r²SCAN+SOC gives LiMg3Rh4Zn4 (space group Cm) a density of states within about 0.4 eV of the Fermi level of 0.316 states/eV per atom.
DFT-LDA gives a (10-10) film of Sc2InN (about 14 Å thick (on the ordered crystal's own axes), with Tl for the outermost In) a density of states within about 0.2 eV of the Fermi level of 0.697 states/eV per atom.
DFT (r2SCAN) gives NiAgCu5 (11-20) (space group R3m) (film 6.5 angstroms in thickness) a mean distance to the nearest neighbour of 2.447 Å, a distance between the film's outermost nuclei of 5.886 Å and a shortest distance between two atoms of 2.325 Å.
DFT (PBEsol) predicts that lithium metaplumbate (010) (space group C2/c) (film 4.6 angstroms in thickness) has an ionization energy of 5.13 eV.
r²SCAN+D3(BJ) gives a 2D slab of HRhS2 (space group Pmn21) (3 layers thick) a cleavage energy of 0.40 J/m2.
HISS+SOC gives the (11-20) surface of LiLa2TaO6 (space group R-3) (8.5 Å film) (remark: doubtful: it includes the strain energy of another functional's geometry) a surface energy of 1.04 J/m2.
DFT (PBEsol) gives YCoSn (100) (space group Pnma) (film 7.2 angstroms in thickness) a work function of 4.40 eV.
DFT (r2SCAN) gives LiMnIrO6 (space group P312) (remark: doubtful: a reported test of magnetic order or of stability may not show what is said of it) a net magnetic moment of 0.11 μB/atom.
DFT (PBEsol) gives Eu2CuAu3Ge4 (space group C222) a volume of 19.3 Å³/atom.
DFT (r2SCAN) predicts that a neutral Pd vacancy (VPd) in Pd2AuBi4 (space group R-3m) (cell size N_atoms = 28) has a density of states within about 0.4 eV of the Fermi level of 0.423 states/eV per atom.
rVV10 predicts that a sheet of TeSe2 (space group C2/m) (3 layers) has a cleavage energy of 0.52 J/m2.
rVV10 gives ordered Sr1.5Ca0.5SCl2 (space group Pm) a bulk modulus of 25 GPa.
DFT (PBEsol) gives ScMn4P2 (100) (space group P42/mnm) (film 13.5 angstroms in thickness) (remark: doubtful) a density of states within about 0.2 eV of the Fermi level of 0.860 states/eV per atom.
DFT (r2SCAN) predicts that a neutral N vacancy (VN) (site 3 of 5) in Ga6N5Sb (space group Pm) (cell size N_atoms = 24) has a mean outward shift of the defect site's first shell of neighbours of -0.053 Å and a largest shift of a host atom of 0.339 Å.
PET-OMat-S (machine-learned potential) gives Sn substituting for Ga in TaMn2Ga (space group P4/mmm) (1 in 8) a substitution energy of 0.86 eV.
BEEF-vdW predicts that Mg3Zn2Sn (110) (space group P4/mmm) (film 9.4 angstroms in thickness) has a work function of 3.89 eV.
PET-MAD-S 1.6 (machine-learned potential) predicts that a Cl dopant on a N site (Cl_N) in V3Ga2N (space group P4132) (site fraction 1/4) has a substitution energy of 2.97 eV.
DFT (PBEsol) gives HfCrP (001) (space group Pnma) (film 11.2 angstroms in thickness) a work function of 3.95 eV.
hybrid DFT (HSE06) predicts that a (001)-oriented film of ordered Cd0.5Hg0.5Te (around 12 Å in thickness, indices relative to the ordered structure's axes, outermost Te exchanged for S) has a calculated band gap of 1.20 eV.
optB86b-vdW gives Ag3GaAl2 (space group Pmmn) (remark: doubtful: it includes the strain energy of another functional's geometry) a formation energy of -0.06 eV/atom.
SOGGA gives a Nb dopant on a Ta site (NbTa) in TaW7 (space group P4/mmm) (site fraction 1/4) a density of states within about 0.4 eV of the Fermi level of 0.402 states/eV per atom.
hybrid DFT (HSE06) gives orthorhombic antiperovskite Sr3SiO (001) (film 14.1 angstroms in thickness) a calculated smallest direct gap of 0.415 eV. Experiment gives bulk Sr3SiO (Pnma) a band gap of 0.84 eV (powder, diffuse reflectance).
BEEF-vdW predicts that AgInGa5 (space group P4/mmm) has a density of states within about 0.4 eV of the Fermi level of 0.382 states/eV per atom.
hybrid DFT (HSE06) gives Rb2PdF3Br (110) (space group Amm2) (film 3.6 angstroms in thickness) (remark: doubtful: the cells may differ in a second way, such as a distortion that only some of them made, so their differences needn't come from the stated change) a calculated smallest direct gap of 4.097 eV.
v2-sregTM gives the (10-10) surface of TiCu3 (space group P63/mmc) (9.2 Å film) a calculated band gap of 0.00 eV.
SevenNet-l3i5 (machine-learned potential) predicts that SrCe2Au6Ge6 (space group Fmmm) has a volume of 21.4 Å³/atom.
DFT (r2SCAN) predicts that neutral Li at an interstitial site (Li_i) in Fr2GeAs2 (space group C2/c) (30-atom supercell, referenced to the pure elements) has a formation energy of 0.58 eV.
vdW-DF3-opt1 gives a neutral Au-on-Ti antisite defect (AuTi) (8-fold site) in ordered TiPdAuIn0.5Al0.5 (space group P-4m2) (cell size N_atoms = 32) (remark: doubtful: the average over energy may be far from the value at the Fermi level itself, and can even change the other way) a density of states within about 0.4 eV of the Fermi level of 0.599 states/eV per atom.
DFT (r2SCAN) gives YPdBC (100) (space group P4/nmm) (film 5.6 angstroms in thickness) a calculated band gap of 0.00 eV.
DFT (r2SCAN) gives Ra2AuO3 (001) (space group Immm) (film 6.7 angstroms in thickness) a surface energy of 0.51 J/m2.
DFT (r2SCAN) gives the (100) surface of TaNb3C2 (space group Pmn21) (4.6 Å film) a density of states within about 0.2 eV of the Fermi level of 0.507 states/eV per atom.
hybrid DFT (HSE06) predicts that a Sn dopant on a Si site (SnSi) in nickel monosilicide (space group Pmmn) (site fraction 1/16) (remark: doubtful: the cells may differ in a second way, such as a distortion that only some of them made, so their differences needn't come from the stated change) has a density of states within about 0.4 eV of the Fermi level of 0.228 states/eV per atom.